DFT-PBE predicts that Mg₄Zn₂O₅Cl (P3m1) (well-separated dopants) has an a of 6.352 angstrom, a unit-cell edge length c of 7.997 angstrom and a closest separation of the Cl atom pair of 4.815 angstrom.
DFT-PBEsol predicts that the (10-10) surface of CoFe (R-3m) (3.6 Å film) has a work function Φ of 4.6 eV.
DFT (LDA) predicts that YAl₄N₅ (Immm) (remark: doubtful: it includes the strain energy of another functional's geometry) has a formation energy of -1.5 eV per atom.
DFT-PBE predicts that a (1 0 0)-oriented surface of YB₄ (P4/mbm) (film thickness 14.2 Å) has a mean distance to the closest neighbouring atom of 1.880 angstrom, a height difference between the highest and lowest nuclei in the film of 13.17 angstrom and a smallest interatomic separation of 1.629 angstrom.
DFT-PBE gives the (001) surface of Ruddlesden-Popper Ba2PbO4 (I4/mmm) (6.7 Å film) a computed E_gap of 1.4 eV. When bulk Ba2PbO4 (I4/mmm) is measured, the band gap is 1.45 eV (powder, diffuse reflectance).
rigid-ion Morse (force field) gives ordered Ge₀.₂₅Sn₀.₇₅O₂ (P2/m) a G_VRH of 123.3 GPa and a Young's modulus (Voigt–Reuss–Hill average) of 313.6 GPa.
PBEsol+D3(BJ) gives In₃GaTeSe₃ (Cm) (remark: doubtful: it includes the strain energy of another functional's geometry) a formation energy of -0.4 eV per atom.
DFT-r2SCAN gives Al substituting for Sn (site 1 of 2) in SnGe3 (Pmn21) (1 in 8) a substitution energy E_sub of -0.1 eV.
PET-OMAD-S (machine-learned potential) predicts that In₂GaSn₃ (I-4m2) has a formation energy of 0.0 eV per atom.
DFT-PBEsol gives the (110) surface of Li4CaN2 (I41/amd) (4.0 Å film) a work function Φ of 2.1 eV.
DFT-PBE predicts that Ge at the Sn position (GeSn) in zeta′-Au₅Sn (1-in-4 replacement) has an a of 5.144 angstrom, a unit-cell edge length c of 14.81 angstrom, an average distance from the impurity site to the 12 nearest atoms of 2.958 angstrom and a change in cell volume per atom of -1.016 %.
DFT-PBE gives a (1 1 0)-oriented surface of MoGeSi (I4mm) (film thickness 7.0 Å) a work function Φ of 4.2 eV.
PET-OMAD-S (machine-learned potential) gives Al₂InGa₂P₅ (Imm2) a formation energy of -0.4 eV per atom.
DFT-PBE predicts that a (0001)-oriented surface of Hf₃Sb (P6₃/mmc) (film thickness 5.1 Å) has a near-Fermi-level density of states (DOS, window half-width ≈ 0.2 eV) of 1.134 states/eV per atom.
DFT (LDA) gives the (001) surface of B11 ZrAg (P4/nmm) (13.1 Å film) a work function Φ of 4.2 eV.
DFT-PBE gives the (001) surface of HfNbO4 (P21/c) (5.3 Å film) a surface energy γ of 1.0 J/m^2.
PET-OMAD-S (machine-learned potential) gives a neutral Cl vacancy in Rb2WCl6 (Fm-3m) (36-atom cell, from the pure elements) an E_f of 3.2 eV.
DFT-PBEsol gives a (10-10)-oriented surface of NbCrGe (P-62m) (film thickness 17.4 Å) (remark: doubtful) a near-Fermi-level density of states (DOS, window half-width ≈ 0.2 eV) of 0.737 states/eV per atom.
DFT-PBEsol gives a neutral vacant W site (VW) (next to 8 W) in NbW₄ (I4/mmm) (W-rich limit, 25-atom supercell) an E_f of 4.4 eV.
PW91 gives a neutral vacant Al site (VAl) in zinc-blende AlSb (32-atom supercell) (remark: doubtful) a net spin magnetisation per cell of 0.003 μ_B and a highest spin magnetic moment among all atomic sites of 0.000 μ_B.
PET-MAD-S 1.6 (machine-learned potential) gives neutral W on the Mo site (WMo) (site 3 of 3) in WMo₃SeTe₇ (P3m1) (supercell size: 36 atoms, reference: pure elements) (remark: doubtful: it includes the strain energy of another functional's geometry) an E_f of 0.6 eV.
DFT-PBE predicts that NiAs-type PtBi has a near-Fermi-level density of states (DOS, window half-width ≈ 0.4 eV) of 0.499 states/eV per atom.
DFT-PBE predicts that a (1 1 0)-oriented surface of ZrGeTe₄ (Cmc2₁) (film thickness 11.5 Å) has a valence band maximum below the vacuum level of 4.7 eV.
PBE+D3(BJ) predicts that a two-dimensional (2D) nanosheet of ReSSe (P-1) (2 layers thick) has a valence band maximum below the vacuum level of 5.2 eV.
vdW-DF-cx gives a two-dimensional (2D) nanosheet of YBi₂SbS₆ (Cm) (thickness 1 layer) (remark: doubtful) a conduction band minimum below the vacuum level of 4.9 eV.
PET-MAD-S 1.6 (machine-learned potential) predicts that CsNaF3 (Pm-3m) has a formation energy of -2.3 eV per atom.
PBEsol+D3(BJ) predicts that a sheet of 4H-SnS2 (P63mc) (3 layers) (remark: doubtful) has a valence band maximum below the vacuum level of 6.4 eV. Experimentally, SnS2 (P-3m1) has an ionisation energy of 6.44 eV (single crystal, 300 K, slight surface contamination, possible band bending, XPS).
DFT-PBEsol gives a (0 0 1)-oriented surface of zabuyelite (Li₂CO₃) (C2/c) (film thickness 11.2 Å) a valence band maximum below the vacuum level of 6.1 eV.
SCAN gives HfZrTi₄N₆ (C2) (remark: doubtful: it includes the strain energy of another functional's geometry) a formation energy of -1.9 eV per atom.
DFT-r2SCAN gives Be2Cd2HgTe5 (R3m) an electron effective mass of 0.12 m₀.
PBE+D3(BJ) gives a sheet of Sn3S2Se4 (Cm) (2 layers) (remark: doubtful) a conduction band minimum below the vacuum level of 5.1 eV.
DFT (LDA) predicts that ordered CuSe₀.₅Te₀.₅ (Pmm2) has a computed E_gap of 0.0 eV.